Calculated properties

| Compound | Space group | System | Theory | Remark | Result | experiment |
|---|---|---|---|---|---|---|
| Al4SrBaO4Se4 | C222 | - | HSE06 | - | ρ_calc 3.701 g/cm³; mean nearest-neighbor separation 2.149 Å; unit-cell parameter a 5.776 Å; unit-cell parameter b 10.56 Å; unit cell dimension c 10.49 Å; average distance from the O site to its 2 nearest neighbors 1.780 Å | - |
| Ga6As3P2Sb | Cm | uniaxial strain ∥ [001]: +2% | HSE06 | - | calculated electronic band gap 0.7 eV | - |
| BiIn | P4/nmm | uniaxial [110] strain of +2%, laterally clamped | HSE06 | - | calculated electronic band gap 0.0 eV | - |
| Au5In4Bi | P3m1 | - | HSE06 | - | DOS near E_F (about ±0.2 eV) 0.321 states/eV per atom | - |
| InSbSe2Te | P3m1 | - | r2SCAN+D3(BJ) | - | cell volume per atom 28 Å³ per atom | - |
| PtMn | P4/mmm | +0.75% uniaxial strain along [100] | PBEsol | - | calculated electronic band gap 0.0 eV | unstrained PtMn (P4/mmm): band gap = 0 eV (metallic, no gap) |
| PdCo2CrN | P4/mmm | - | PET-OMat-S (machine-learned potential) | - | lowest zone-center optical phonon frequency (negative if imaginary) 102.9 cm⁻¹ | - |
| W3HfN2 | P4mm | - | HSE06 | without LO-TO splitting | highest phonon wavenumber at q = 0 (without LO–TO splitting) 649 cm⁻¹ | - |